Simulation summary

* K2Nb2S9Zn3 (P1): r2SCAN net magnetic moment 0.0 μB per atom
* FeLiO2 (P-31m): r²SCAN+U density 4.57 g/cm³, energy above competing phases 88 meV/atom [experiment: FeLiO2 (cubic, Fm-3m): density = 4.368 g/cm³ (single crystal)]
* Cl6CsSb (R-3m): HSE06 calculated least direct gap 2.66 eV
* Cu3MgMn4O12 (Im-3): PBE volume 9 Å³ per atom
* B2CaO4 (C2/c): HSE06 calculated band gap 7.2 eV
* GeLaRu2V2 (Cmcm), pH: 7: a Pourbaix diagram (r²SCAN+rVV10, with tabulated energies of ions and oxides) driving force to decompose in water at pH 7 and 1.23 V 5.46 eV per atom, share of its atoms other than O and H that dissolve or leave as gas at pH 7 and 1.23 V 33 %, volume of the solids with oxygen that it turns into at pH 7 and 1.23 V, over its own 1.4
* BaCu2Se4Th (C2/m): DD-r²SCANH with spin-orbit coupling excess of the least direct gap over the band gap by DD-r2SCANH 0.27 eV
* BaFe3O7Y (P312): r2SCAN density 4.83 g/cm³, cohesive energy 5.74 eV/atom
* Ga13Nb5 (Cmmm): PBE volume 16 Å³ per atom [experiment: volume = 15.99 Å³/atom (diffraction)]
* C6Cl10N4 (P-1): r²SCAN+rVV10 density 1.92 g/cm³, cohesive energy 3.85 eV/atom
* K2TlAc3Se6 (P-3m1): DD-r²SCANH with spin-orbit coupling calculated band gap 3.4 eV
* AuBa2Bi (Fm-3m), no spin: r²SCAN+rVV10 formation energy -1.0 eV per atom
* Co13La2Si4 (C2/m): PBE density 7.73 g/cm³, energy above competing phases 132 meV/atom, cohesive energy 5.11 eV/atom, states at Fermi level 1.33 per eV per atom
* CuTaO3 (R-3c): vdW-DF-cx volume 11 Å³ per atom
* INaO6Ra2 (Fm-3m): HSE06 formation energy -1.7 eV per atom
* defect pyrochlore O3PbRu: r²SCAN+rVV10 largest atomic moment 1.10 μB, magnetisation 0.00 T, size of the spin polarisation at Fermi level 0.0 %, lead of parallel spins over the best other order -111 meV per magnetic atom